Al4 As1 P2 Sb1 (#160), +3% biaxial strain in (0001), no Poisson relaxation by LDA -> calculated band gap 0.51 eV
Cd2 Mg1 Te5 Zn2 (#44) by mBJ -> calculated band gap 2.16 eV
F1 Sc1 Se1 (#12), +0.75% biaxial strain parallel to (001) by rVV10 -> calculated band gap 1.66 eV
Ga1 Li5 O4 (#10), in the unit cell of Li$_5$InO$_4$ by GW (G0W0 from r²SCAN) -> calculated band gap 5.42 eV
Pt2 S6 Ti1 (#12) by HSE06+D3(BJ) -> calculated band gap 1.21 eV
F6 Pb1 Rb2 Zn1 (#225), P = 7.5 GPa by HSE06 -> calculated band gap 5.42 eV
O7 P2 Sr2 (#12), [001], [010] shear strain component = +3.38% by HSE06 -> calculated band gap 6.73 eV
rutile SnO2 (P42/mnm) by HSE06 -> calculated band gap 2.93 eV; vs observed: band gap = 3.5 eV (approximate)
Rh3P3I5Br (P31m) by HISS+SOC -> calculated band gap 0.29 eV
Ca6 S5 Se1 (#12), P = 8 GPa by HISS -> calculated band gap 3.50 eV
Hf1 Mo1 Se4 (#12) by LDA -> calculated band gap 0.00 eV
In1 Zr3 (#194) by HSE06 -> calculated band gap 0.00 eV
Nb1 Se1 Si1 (#129) by optB88-vdW -> calculated band gap 0.00 eV
YRu2GeSi (I4mm), +2% biaxial strain in the (001) plane by HSE06 -> calculated band gap 0.00 eV
Mo, +0.8% biaxial strain parallel to (111) by PBEsol+DMFT -> calculated band gap 0.00 eV; vs observed: unstrained Mo (Im-3m): band gap = 0 eV (a metal, no gap)
Sc2 Se2 Te1 (#71), +0.5% biaxial strain parallel to (100) by r2SCAN -> calculated band gap 1.01 eV